Simulation summary

1. monoclinic In5N2P3 [Cm], -3% (11-20) biaxial strain: r2SCAN density of states within about 0.2 eV of the Fermi level 0.053 states/eV per atom, energy relative to the unstrained cell 18.99 meV/atom, mean in-plane stress, positive in tension -4.868 GPa
2. ThCr2Si2-type Co2TlS2: PBEsol density of states within about 0.2 eV of the Fermi level 0.640 states/eV per atom, spin polarisation near the Fermi level 32.48 %, largest spin moment on one atom 0.821 μB [experiment: ordered moment = 0.82 μB (for Co, saturated moment per Co)]
3. orthorhombic SrNiOTe [Cmcm]: PBE (remark: doubtful: the average over energy may be far from the value at the Fermi level itself, and can even change the other way) density of states within about 0.2 eV of the Fermi level 0.343 states/eV per atom
4. rutile NbO2 [P42/mnm]: r2SCAN density of states within about 0.2 eV of the Fermi level 0.464 states/eV per atom
5. CsCl-type HfOs: PBEsol density of states within about 0.2 eV of the Fermi level 0.178 states/eV per atom
6. orthorhombic Hf4CN3 [Cmmm], in the unit cell of Ti4CN3: revTPSS density of states within about 0.2 eV of the Fermi level 0.209 states/eV per atom
7. orthorhombic Mo4Ag [Fmmm], under uniaxial strain of +3% in the [010] direction: PBE density of states within about 0.2 eV of the Fermi level 0.678 states/eV per atom, energy relative to the unstrained cell 9.413 meV/atom, uniaxial stress, positive in tension 6.490 GPa
8. hexagonal NiIn3 [P63/mmc]: PBE density of states within about 0.2 eV of the Fermi level 0.514 states/eV per atom